WO2 (R3m, #160) was studied in DFT-LDA (remark: doubtful: it includes the strain energy of another functional's geometry), where its enthalpy of formation equals -2.26 eV/atom. Experimentally, WO2 (P21/c) has a formation enthalpy of -589.9 kJ/mol.